{"formula": "CoIr2", "sg": "Pnma, orthorhombic", "xc": "r²SCAN", "formation energy [eV/atom]": 0.05}
{"formula": "Mn2(SO3)(OH)2", "sg": "Pnma, orthorhombic", "xc": "r²SCAN+U", "V/N [Å³ per atom]": 10.9, "experiment": "volume 10.96 Å³/atom (293 K, diffraction)"}
{"formula": "Ca2NpVO6", "sg": "P2_1/c, monoclinic", "xc": "r²SCAN+U", "formation energy [eV/atom]": -3.14}
{"formula": "Ta2NbW", "sg": "P4/mmm", "xc": "r²SCAN", "distance between the nearest tantalum and niobium atoms [Å]": 2.83, "distance between the nearest tantalum and tungsten atoms [Å]": 2.83}
{"formula": "Nb6VAu", "sg": "Cmmm, orthorhombic", "xc": "r²SCAN", "incompressibility [GPa]": 177}
{"formula": "CuAu2", "sg": "C2/m, monoclinic", "xc": "r²SCAN", "minimum Cu–Cu interatomic distance [Å]": 2.57, "distance between the nearest copper and gold atoms [Å]": 2.65}
{"formula": "Ag3Au4Ge", "sg": "I4/mmm", "xc": "r²SCAN", "average interband dielectric loss factor ε″ over the 800–2500 nm band": 39}
{"formula": "CaBi3Se6", "sg": "P2_1/m, monoclinic", "xc": "r²SCAN+rVV10", "plasma frequency [eV]": 1.21, "rms Fermi velocity ⟨v_F²⟩^(1/2) [×10⁵ m/s]": 2.16, "electrical resistivity times electron MFP [×10⁻¹⁶ Ω m²]": 77.2, "lowest plasma frequency ωp [eV]": 0.59, "ωp,max [eV]": 1.61, "electrical resistivity times electron mean free path (ρ·λ) for transport along the best axis [×10⁻¹⁶ Ω m²]": 45.7}